Calculated properties

- trigonal LiSrAlF6 (P-31c, No. 163), (10-10) surface: band alignment in G0W0 (on r2SCAN's bands) ionization energy (G0W0) 12.49 eV, EA (G0W0) -0.17 eV
- C49 HfGe2: r2SCAN+rVV10 net magnetization 0.0 μ_B/atom
- monoclinic Mn7Si3O14 (P21, No. 4): r2SCAN meta-GGA cell volume per atom 11 A^3/atom
- cubic Cs2AgBiF6 (Fm-3m, No. 225): r2SCAN meta-GGA splitting between the spin-up and spin-down conduction band minima 0.00 eV, energy of the next band above the CBM at the same k-point, relative to the CBM 1.55 eV, smallest energy separation to the next band among states near the valence band maximum 0.47 eV, minimum eigenvalue of the hole effective-mass tensor 0.95 mₑ, largest principal effective mass of holes 0.95 mₑ, energy separation between the VBM and the opposite-spin valence band edge 0.00 eV
- orthorhombic Ac3AlS6 (Cmc21, No. 36): HSE06 hybrid DFT theoretical direct band gap 3.35 eV
- tetragonal Ba2ZnN2 (I4/mmm, No. 139), (101) surface: r2SCAN meta-GGA surface energy σ 0.6 J/m²
- cubic InAl3Sb4 (P-43m, No. 215), substitutional vanadium impurity at the In site: the study of a defect (r2SCAN+rVV10, against HSE06's band edges) energy of formation of the defect with the Fermi energy at the gap centre, in the growth limit that favours it 1.40 eV
- hexagonal ThCu2 (P6/mmm, No. 191): r2SCAN meta-GGA cell volume per atom 19 A^3/atom [observed: volume 19.29 Å³/atom (diffraction)]
- rhombohedral KNbO3 (R3m, No. 160): HSE06 hybrid DFT theoretical direct band gap 4.62 eV, theoretical energy gap including spin-orbit interaction 3.64 eV
- monoclinic SrGeSe2 (P21/c, No. 14): the study of doping limits (r2SCAN, against HSE06's band edges) p-type pinning level E_pin − E_VBM -0.04 eV, E_C − E_F at the n-type doping limit 0.67 eV, lesser of the p-type doping limit above E_V and the n-type doping limit below E_C -0.04 eV
- YPt2In (P63/mmc), (10-11) surface: r2SCAN meta-GGA surface energy σ 1.4 J/m²
- rhombohedral Ta11VN12 (R32, No. 155): r2SCAN meta-GGA cell volume per atom 11 A^3/atom
- trigonal CaSb4Te7 (P-3m1, No. 164): vdW-DF3-opt2 theoretical E_g 0.1 eV
- tetragonal HfTaN (P4/nmm, No. 129), P interstitial: r2SCAN meta-GGA binding energy for single-P insertion -2.63 eV, partial atomic volume of a single added P atom 16.1 Å³, change in total magnetization of the cell upon insertion of one P atom 0.00 μ_B
- SrZrO3 (Pnma): QSGW with the vertex quasiparticle band gap from QSGW including vertex corrections 6.82 eV, smallest direct gap in vertex-corrected quasiparticle self-consistent GW 6.87 eV
- monoclinic BiMg4Al3Cr4S16 (P2/m, No. 10): r2SCAN meta-GGA maximum atomic magnetic moment μ_max 2.77 μ_B, volume magnetization μ_0M 0.00 T, E(lowest non-FM order) − E(FM) -6 meV per magnetic atom
- orthorhombic BiMg2O4 (Pmna, No. 53): r2SCAN meta-GGA D_calc 5.99 g/cm3, formation energy ΔE_cp relative to the most competing phases 112 meV atom⁻¹, cohesive energy 4.50 eV atom⁻¹
- Hg5Ga2Se8 (I-4m2): r2SCAN+rVV10 net magnetization 0.0 μ_B/atom
- orthorhombic CaGa2O4 (Pna21, No. 33): HSE06 hybrid DFT net magnetization 0.0 μ_B/atom
- orthorhombic Sr3Cu2Ge3 (Cmcm, No. 63): r2SCAN meta-GGA net magnetization 0.0 μ_B/atom
- orthorhombic Ti3Cl (Cmcm, No. 63), without spin polarization: r2SCAN meta-GGA D_calc 4.89 g/cm3, cohesive energy 4.15 eV atom⁻¹, DOS at E_F 0.822 per eV per atom
- rhombohedral LiNi2Cu3 (R-3m, No. 166): r2SCAN meta-GGA bulk modulus B 143 GPa
- La2Zr2O7 pyrochlore: r2SCAN meta-GGA D_calc 6.01 g/cm3, formation energy ΔE_cp relative to the most competing phases -57 meV atom⁻¹, cohesive energy 7.36 eV atom⁻¹ [observed: density 6.05 g/cm³ (pyrochlore, ceramic, theoretical X-ray density, XRD lattice constant)]
- monoclinic SrCaCrNbO6 (Pc, No. 7): r2SCAN meta-GGA enthalpy of formation -3.1 eV atom⁻¹
- orthorhombic Zn2TaN3 (Cmc21, No. 36): r2SCAN meta-GGA D_calc 7.78 g/cm3, cohesive energy 4.90 eV atom⁻¹
- quadruple perovskite DyCu3Mn4O12: r2SCAN meta-GGA (remark: 4f moments left out) net magnetization 0.5 μ_B/atom
- monoclinic LiSb3O8 (P21/c, No. 14): DD-r2SCANH with spin-orbit coupling theoretical E_g 4.2 eV
- rhombohedral AlGePo (R-3m, No. 166): HSE06 hybrid DFT theoretical direct band gap 0.61 eV, theoretical energy gap including spin-orbit interaction 0.32 eV
- L12 ScPd3 (Pm-3m): r2SCAN meta-GGA D_calc 9.64 g/cm3, formation energy ΔE_cp relative to the most competing phases -56 meV atom⁻¹, cohesive energy 4.95 eV atom⁻¹, DOS at E_F 0.59 per eV per atom
- LiGd4Pd2Sb (I4/mcm): r2SCAN meta-GGA maximum atomic magnetic moment μ_max 7.22 μ_B, volume magnetization μ_0M 0.00 T, magnitude of the spin polarization at the Fermi level 0.00 %, E(lowest non-FM order) − E(FM) -17 meV per magnetic atom
- cubic Cu4TiTe4 (P-43m, No. 215): r2SCAN meta-GGA cell volume per atom 24 A^3/atom
- rhombohedral BaGdO3 (R-3c, No. 167): r2SCAN+rVV10 maximum atomic magnetic moment μ_max 6.62 μ_B, volume magnetization μ_0M 0.85 T, magnitude of the spin polarization at the Fermi level 100 %, E(lowest non-FM order) − E(FM) 65 meV per magnetic atom